Simulation summary

When In3ScO6 (space group R32) is calculated with DFT (PBE), the volume is 13.0 Å³ per atom.
We ran PET-OMat-S (machine-learned potential) on rock-salt AgBr (space group Fm-3m) (at 3 GPa) and found that its volume is 23.3 Å³ per atom. Experimentally, AgBr (Fm-3m) at ambient pressure has a volume of 24.07 Å³/atom (diffraction).
We ran DFT (PBE) on CdCuO2 (space group P4/mmm) and found that its volume is 12.0 Å³ per atom.
We ran DFT (PBEsol) on HfSnS4 (space group Cmmm) and found that its volume is 23.1 Å³ per atom.
We ran TPSS on TiWSi4 (space group Amm2) (ε_biax = -1.2% in the (001) plane) and found that its volume is 13.6 Å³ per atom.
We ran DFT (PBEsol) on wurtzite magnesium sulfide and found that its volume is 22.5 Å³ per atom. In the lab, MgS (Fm-3m) shows a volume of 17.61 Å³/atom (diffraction).
We ran DFT (PBEsol) on In3AlN4 (space group Pm) and found that its volume is 14.0 Å³ per atom.
When CdZnSeTe (space group R3m) (ε_biax = -1.2% in the (10-10) plane) is calculated with DFT-LDA, the volume is 26.7 Å³ per atom.
When Cd2TeSe (space group P-4m2) is calculated with DFT (PBEsol), the volume is 31.1 Å³ per atom.
We ran PET-OMat-S+D3(BJ) (machine-learned potential) on RbCuTiN2 (space group P-4m2) (ε_biax = +0.8% in the (110) plane) and found that its volume is 16.6 Å³ per atom.
We ran r2SCAN meta-GGA on RuCo2NiSi8 (space group R3m) (-1.5% uniaxial strain along [11-20]) and found that its volume is 13.1 Å³ per atom.
When TmAgGe (space group P-62m) is calculated with DFT-LDA, the volume is 19.2 Å³ per atom.
When CoFe (space group P21/m) is calculated with EAM (force field), the volume is 11.4 Å³ per atom. As measured, CoFe (Pm-3m) has a volume of 11.66 Å³/atom (diffraction).
When zinc metastannate (space group C2/m) is calculated with MACE-MPA-0 (machine-learned potential), the volume is 13.2 Å³ per atom.
We ran GFN1-xTB (tight binding) on NbMoS4 (space group P-6m2) (-1.5% uniaxial strain along [11-20]) and found that its volume is 16.9 Å³ per atom.
When Pt4GeSi3 (space group Pm) is calculated with PET-OMat-S (machine-learned potential), the volume is 15.7 Å³ per atom.
We ran MACE-MPA-0 (machine-learned potential) on TiSiN2O (space group P21) and found that its volume is 14.4 Å³ per atom.
When Mo3ReS8 (space group Pmm2) (+1% uniaxial strain along [001]) is calculated with PBE+D3(BJ), the volume is 17.3 Å³ per atom.
We ran DFT (PBE) on TaNb (space group P4/mmm) and found that its volume is 18.2 Å³ per atom.
When K2CdSe2O6 (space group R-3m) (-0.5% biaxial strain in the (0001) plane) is calculated with DFT (PBE), the volume is 17.0 Å³ per atom. As measured, unstrained K2CdSe2O6 (R-3m) has a volume of 16.14 Å³/atom (298 K, diffraction).
When BaSr2Sn3O6 (space group C2) (ε_biax = -2.4% in the (001) plane) is calculated with r2SCAN meta-GGA, the volume is 17.1 Å³ per atom.
When rock-salt GeSe (space group Fm-3m) is calculated with DFT (PBEsol), the volume is 21.4 Å³ per atom. Experimentally, GeSe (Pnma) has a volume of 22.57 Å³/atom (diffraction).
When In2SbBi (space group P4mm) (+2.25% [100] uniaxial strain) is calculated with PBE+D3(BJ), the volume is 28.5 Å³ per atom.
We ran PET-OMat-S (machine-learned potential) on In2AlAsSb2 (space group F222) (ε_biax = -1.5% in the (001) plane) and found that its volume is 24.7 Å³ per atom.